## delta-TiH2 (Fm-3m), N substituting for H, 1 in 16
GGA-PBEsol results
electronic density of states near the Fermi level (within about 0.4 eV): 0.393 states/eV per atom

## Mg2SnBr6 (C2/m), ultrathin sheet, 2 layers
PBE+D3(BJ) results
mean nearest-neighbor separation: 2.714 Å
height difference Δz between the highest and lowest atoms: 9.744 Å
mean interlayer distance: 6.365 Å

## HfZrC2 (P4/mmm), (110) surface, 9.2 Å film
PET-OMAD-S (machine-learned potential) results
surface energy σ: 1.9 J/m²

## bcc molybdenum
r²SCAN results
electronic density of states near the Fermi level (within about 0.2 eV): 0.562 states/eV per atom
average v_F: 8.409 10⁵ m/s

## TaTi2C3 (Immm), (010) surface, 6.6 Å film
GGA-PBE results
surface energy σ: 1.6 J/m²

## HfZrSi2O8 (I-4m2), substitutional Nb impurity at the Hf site (Nb_Hf), 1 in 4
GGA-PBE results
remark: doubtful
substitution energy E_sub: 3.8 eV

## theta-CuGa2, substitutional Ni impurity at the Cu site (Ni_Cu), 1 in 8
LDA results
substitution energy E_sub: -0.8 eV

## Nb2CN (R-3m), Sb substituting for Nb, 1 in 14
r²SCAN results
substitution energy E_sub: 6.1 eV

## TiZrCN (R3m), substitutional Ge impurity at the C site (Ge_C) (next to 3 Ti and 3 Zr), 1 in 8
r²SCAN results
electronic density of states near the Fermi level (within about 0.4 eV): 0.342 states/eV per atom

## MoN (P63/mmc), (11-20) surface, 4.2 Å film
GGA-PBEsol results
electronic density of states near the Fermi level (within about 0.2 eV): 0.466 states/eV per atom

## disilicon dinitride oxide (Cmc2_1)
LDA results
remark: doubtful: it includes the strain energy of another functional's geometry
formation energy per atom: -2.0 eV/atom
lab value: formation enthalpy -888 kJ/mol, or -1.84 eV/atom (powder, 298.15 K, Knudsen-cell mass spectrometry)

## O3-type NaCrS2 (R-3m), (11-20) surface, 7.1 Å film
SevenNet-l3i5 (machine-learned potential) results
surface energy σ: 0.6 J/m²